Computed values

- ScIrAg6 in Fm-3m, No. 225: r2SCAN meta-GGA e-ph coupling constant 0.303, conduction-electron mean free path at 300 K 5.091 nm
- CaCuAs in P63/mmc, No. 194: r2SCAN meta-GGA ΔE_f -0.95 eV/atom
- KAlSi in P63/mmc, No. 194: r²SCAN+D3(BJ) average volume per atom 27.6 Å3/atom
- LiSr2CuAs2 in P-6m2, No. 187: DFT-LDA (remark: doubtful: it includes the strain energy of another functional's geometry) ΔE_f -0.93 eV/atom
- RbNaMgCl4 in I4mm, No. 107: rSCAN average volume per atom 26.6 Å3/atom
- CeIr in P63/mmc, No. 194: PET-OMat-S (machine-learned potential) average volume per atom 23.4 Å3/atom
- Zr2Sn in I4/mcm: DFT-LDA (remark: without LO-TO splitting) highest Γ-point phonon frequency 259 1/cm
- MgPt3In2 in P-3m1, No. 164: r²SCAN+SOC DOS near E_F (about ±0.2 eV) 0.358 states/eV per atom
- SrN6 in Fddd: r2SCAN meta-GGA lowest optical-branch frequency at the BZ center (negative for an imaginary mode) 56.89 1/cm
- Cd5AuAg2 in Immm: HSE12s (remark: doubtful: the cell and its end members may not have kept one structure) mixing energy relative to Au3Ag and Cd3Ag in the Cmmm structure -63.56 meV atom⁻¹
- SrZrSb in I4/mmm, No. 139: HSE06 hybrid DFT B_0 48 GPa
- BaSrMgB2S6 in Cm, No. 8, +2% biaxial strain in the (100) plane: r2SCAN meta-GGA (remark: without LO-TO splitting) highest Γ-point phonon frequency 850 1/cm
- YInAl2N4 in I-4, No. 82: TPSS (remark: doubtful: it includes the strain energy of another functional's geometry) ΔE_f -1.02 eV/atom
- Ta3NbPd4 in I4/mmm: HSE06 hybrid DFT average volume per atom 16.0 Å3/atom
- cadmium cyanamide in R-3m, No. 166, +1.2% shear strain between [11-20] and [1-100]: PET-OMAD-S (machine-learned potential) lowest optical-branch frequency at the BZ center (negative for an imaginary mode) 189.8 1/cm
- ZnTeO4 in P2/c, No. 13, +1.2% biaxial strain in the (010) plane: MACE-MPA-0 (machine-learned potential) (remark: without LO-TO splitting) highest Γ-point phonon frequency 681 1/cm
- CeSH in P63/mmc: rev-vdW-DF2+U magnetization M 0.32 μ_B/atom
- Mg2Hg2SSe3 in P3m1: vdW-DF3-opt1 (remark: doubtful: the gap is so narrow that the bands may be crossed or inverted) theoretical minimum direct band gap 0.089 eV
- CaHfV2O8 in I-4m2, No. 119: r²SCAN+D3(BJ) average volume per atom 12.4 Å3/atom
- NiAgPb4 in P4/mmm, No. 123: MACE-MPA-0 (machine-learned potential) ΔE_f 0.09 eV/atom
- LaCu2Si in R-3m, No. 166: HSE06 hybrid DFT Debye temperature from elastic constants 315.8 K
- Ba2SeH2 in I4/mmm, No. 139: r²SCAN+D3(BJ) static ε_r 12.3
- ScAl2Si2 in P-3m1, No. 164: r²SCAN-L DOS near E_F (about ±0.2 eV) 0.368 states/eV per atom
- CaPtP in P63/mmc: MS-B86bl ΔE_f -1.09 eV/atom
- Ca2VI6 in P-31m, No. 162: HSE06+D3 magnetization M 0.33 μ_B/atom
- NbMoSi4 in C2/m, No. 12: r²SCAN+D3(BJ)-ATM average volume per atom 13.8 Å3/atom
- Ga6N2P3As in P3m1, No. 156, +2% biaxial strain in the (0001) plane: r²SCAN+rVV10+SOC average volume per atom 18.0 Å3/atom
- HgPb3S4 in P-43m, No. 215: N12-SX (remark: doubtful: the cell and its end members may not have kept one structure) mixing energy relative to HgS and PbS in the F-43m structure 28.76 meV atom⁻¹
- Mg2Zn2S3Te in Amm2, at 2 GPa: DFT-LDA theoretical minimum direct band gap 0.858 eV
- Ca3LaFe4C4 in I4mm, No. 107: vdW-DF3-opt1 DOS near E_F (about ±0.4 eV) 0.795 states/eV per atom
- Sr2SnTe3 in Immm, No. 71: r2SCAN meta-GGA average volume per atom 36.2 Å3/atom
- α-SnO in P4/nmm, -3% uniaxial strain along [110]: DFT-LDA average volume per atom 16.1 Å3/atom; vs measured: unstrained SnO (P4/nmm): volume 18.13 Å³/atom (296 K, diffraction)